Q: What does GGA-PBEsol give for TiSiC2 (P63mc) (+2.4% shear strain between [0001] and [11-20]) (remark: without LO-TO splitting)?
A: The highest phonon wavenumber at q = 0 (without LO–TO splitting) is 792 cm⁻¹.

Q: What does MACE-MPA-0 (machine-learned potential) give for MgHf4N5 (I4/m) (remark: without LO-TO splitting)?
A: The highest phonon wavenumber at q = 0 (without LO–TO splitting) is 448 cm⁻¹.

Q: What does GGA-PBEsol give for rhombohedral USn (No. 166) (remark: without LO-TO splitting)?
A: The highest phonon wavenumber at q = 0 (without LO–TO splitting) is 151 cm⁻¹.

Task: estimate the PET-OMat-S (machine-learned potential) result for MnFe3PtNi3 (Imm2) (remark: without LO-TO splitting).
Answer: highest phonon wavenumber at q = 0 (without LO–TO splitting) 272 cm⁻¹

Q: What does r2SCAN meta-GGA give for orthorhombic Co₃NP (No. 63) (remark: without LO-TO splitting)?
A: The highest phonon wavenumber at q = 0 (without LO–TO splitting) is 850 cm⁻¹.

Task: estimate the GGA-PBEsol result for GeTeF6 (R-3) (remark: without LO-TO splitting).
Answer: highest phonon wavenumber at q = 0 (without LO–TO splitting) 485 cm⁻¹

Q: What does PET-OMat-S (machine-learned potential) give for ZrPtGe4 (P2/m) (remark: without LO-TO splitting)?
A: The highest phonon wavenumber at q = 0 (without LO–TO splitting) is 219 cm⁻¹.

Q: What does PET-MAD-S 1.6 (machine-learned potential) give for trigonal Ga₃Al₅N₇P (No. 156) (remark: without LO-TO splitting)?
A: The highest phonon wavenumber at q = 0 (without LO–TO splitting) is 829 cm⁻¹.

Task: estimate the SevenNet-0 (machine-learned potential) result for TiRu2Ni3Al4 (P4mm) (remark: without LO-TO splitting).
Answer: highest phonon wavenumber at q = 0 (without LO–TO splitting) 371 cm⁻¹

Task: estimate the MACE-MPA-0 (machine-learned potential) result for LuCo3CuC (P6/mmm) (remark: without LO-TO splitting).
Answer: highest phonon wavenumber at q = 0 (without LO–TO splitting) 557 cm⁻¹

Q: What does HSE06 hybrid DFT give for Mg3NbAu4 (P4/mmm) (remark: without LO-TO splitting)?
A: The highest phonon wavenumber at q = 0 (without LO–TO splitting) is 261 cm⁻¹.

Task: estimate the PET-OMAD-S (machine-learned potential) result for cubic Ir₇In (No. 225) (remark: without LO-TO splitting).
Answer: highest phonon wavenumber at q = 0 (without LO–TO splitting) 232 cm⁻¹

Task: estimate the PET-OMat-S (machine-learned potential) result for tetragonal CsO₂ (+1.2% biaxial strain in the (001) plane) (remark: without LO-TO splitting).
Answer: highest phonon wavenumber at q = 0 (without LO–TO splitting) 1157 cm⁻¹
In experiments on unstrained CsO2 (I4/mmm), the highest zone-centre phonon is 1134 cm⁻¹ (powder, 295 K, Raman).

Q: What does PET-OMat-S (machine-learned potential) give for Co4ZnGaN2 (P-6m2) (remark: without LO-TO splitting)?
A: The highest phonon wavenumber at q = 0 (without LO–TO splitting) is 543 cm⁻¹.

Q: What does GGA-PBEsol give for tetragonal AgIn₅ (No. 140) (remark: without LO-TO splitting)?
A: The highest phonon wavenumber at q = 0 (without LO–TO splitting) is 139 cm⁻¹.

Q: What does HSE06 hybrid DFT give for TiCuPtAl (F-43m) (remark: without LO-TO splitting)?
A: The highest phonon wavenumber at q = 0 (without LO–TO splitting) is 289 cm⁻¹.

Task: estimate the SevenNet-0+D3(BJ) (machine-learned potential) result for C10H10Br6IN2P (C2/m) (remark: doubtful: it relaxed to a cell whose proportions differ from the given one's by over 8%; without LO-TO splitting).
Answer: highest phonon wavenumber at q = 0 (without LO–TO splitting) 3204 cm⁻¹

Task: estimate the MACE-MPA-0 (machine-learned potential) result for tetragonal UNi₂P₂ (No. 129) (remark: without LO-TO splitting).
Answer: highest phonon wavenumber at q = 0 (without LO–TO splitting) 352 cm⁻¹

Task: estimate the GGA-PBEsol result for monoclinic ordered GeSe₀.₂₅Te₀.₇₅ (No. 6) (remark: without LO-TO splitting).
Answer: highest phonon wavenumber at q = 0 (without LO–TO splitting) 167 cm⁻¹

Q: What does PET-OMAD-S (machine-learned potential) give for triclinic Au₂C₃S₃ (No. 2) (remark: without LO-TO splitting)?
A: The highest phonon wavenumber at q = 0 (without LO–TO splitting) is 1469 cm⁻¹.

Q: What does r2SCAN+D3(BJ) give for monoclinic C₆HBr₂N₃O₆ (No. 5) (at 4.5 GPa) (remark: without LO-TO splitting)?
A: The highest phonon wavenumber at q = 0 (without LO–TO splitting) is 3276 cm⁻¹.

Q: What does GGA-PBEsol give for orthorhombic VRuCoPd (No. 47) (remark: without LO-TO splitting)?
A: The highest phonon wavenumber at q = 0 (without LO–TO splitting) is 255 cm⁻¹.

Q: What does SevenNet-0 (machine-learned potential) give for orthorhombic TiVPt₁₄ (No. 44) (remark: without LO-TO splitting)?
A: The highest phonon wavenumber at q = 0 (without LO–TO splitting) is 159 cm⁻¹.

Q: What does optB88-vdW give for GaBN2 (P-4m2) (remark: without LO-TO splitting)?
A: The highest phonon wavenumber at q = 0 (without LO–TO splitting) is 925 cm⁻¹.

Q: What does r2SCAN meta-GGA give for tetragonal Ni₄SnSb (No. 99) (remark: without LO-TO splitting)?
A: The highest phonon wavenumber at q = 0 (without LO–TO splitting) is 242 cm⁻¹.

Q: What does rVV10 give for triclinic C₄H₅AsO₄S (No. 2) (remark: without LO-TO splitting)?
A: The highest phonon wavenumber at q = 0 (without LO–TO splitting) is 3092 cm⁻¹.

Task: estimate the MACE-MPA-0 (machine-learned potential) result for tetragonal SrTe₃ (No. 113) (remark: without LO-TO splitting).
Answer: highest phonon wavenumber at q = 0 (without LO–TO splitting) 148 cm⁻¹

Q: What does PET-MAD-S 1.6 (machine-learned potential) give for cubic Ca₂NF (No. 227) (remark: without LO-TO splitting)?
A: The highest phonon wavenumber at q = 0 (without LO–TO splitting) is 537 cm⁻¹.

Task: estimate the HSE06+D3(BJ) result for monoclinic C₂₈H₂₀N₂O₄ (No. 15) (at 1.5 GPa) (remark: without LO-TO splitting).
Answer: highest phonon wavenumber at q = 0 (without LO–TO splitting) 3297 cm⁻¹

Q: What does GGA-PBEsol give for orthorhombic KAlO₂ (-0.8% biaxial strain in the (001) plane) (remark: without LO-TO splitting)?
A: The highest phonon wavenumber at q = 0 (without LO–TO splitting) is 904 cm⁻¹.

Q: What does PET-OMat-S (machine-learned potential) give for orthorhombic CsUAuS₃ (No. 63) (remark: without LO-TO splitting)?
A: The highest phonon wavenumber at q = 0 (without LO–TO splitting) is 295 cm⁻¹.

Task: estimate the GGA-PBEsol result for tetragonal AgMnSi (No. 129) (remark: without LO-TO splitting).
Answer: highest phonon wavenumber at q = 0 (without LO–TO splitting) 378 cm⁻¹